Calculated properties

GGA-PBE run on (010)-oriented ZnSnPAs surface (space group Cc), 4.1 Å thick layer finished: ionization energy = 5.23 eV
HSE06@PBE run on sodium thioarsenate (Na3AsS4) (space group P-421c), (001)-oriented surface, 7.2 Å thick layer finished: ionization energy = 6.99 eV
GGA-PBEsol run on Hf2CoAuSn2 intermetallic (space group R3m), (11-20)-oriented surface, 4.4 Å thick layer finished: ionization energy = 4.20 eV
GGA-PBE run on (010)-oriented ordered Si0.75Ge0.25 surface (space group Imm2), H-passivated thin film, t = 19.3 Å finished: ionization energy = 4.42 eV
PBEsol+D3(BJ) run on MgPbO2 (magnesium lead oxide) (space group P4/nmm), (100)-oriented surface, 6.4 Å thick layer finished: ionization energy = 5.41 eV
r2SCAN+D3(BJ) run on gallium(II) selenide (GaSe) (space group P-6m2), 2D sheet, 3L finished: ionization energy = 5.54 eV [experiment: GaSe (P-6m2): ionisation energy = 5.4 eV (ultraviolet photoemission in ultrahigh vacuum)]
HSE06@PBE run on stannic oxide (SnO2) (space group P3221), (0001)-oriented surface, 6.4 Å thick layer finished: ionization energy = 9.38 eV [experiment: SnO2 (rutile, P42/mnm): ionisation energy = 8.5 eV]
HSE run on (110)-oriented rock-salt sodium bromide surface (space group Fm-3m), 10.5 Å thick layer finished: ionization energy = 6.76 eV
GGA-PBE run on cuprite (dicopper oxide), (111)-oriented surface, 7.3 Å thick layer finished: ionization energy = 4.93 eV [experiment: ionisation energy = 5.54 eV (cuprite, simple cubic, (111) face, 300 K, photoemission with 6 eV laser light)]
DFT-LDA run on SnGeSb4Se8 (space group Cm), 2D sheet, 1L (remark: doubtful) finished: ionization energy = 5.02 eV
GGA-PBEsol run on lead sulphide (PbS), 2D sheet finished: ionization energy = 4.40 eV
HSE06@PBE run on Ca2SbCl (space group P3m1), (11-20) surface, 6.9 Å film finished: ionization energy = 4.19 eV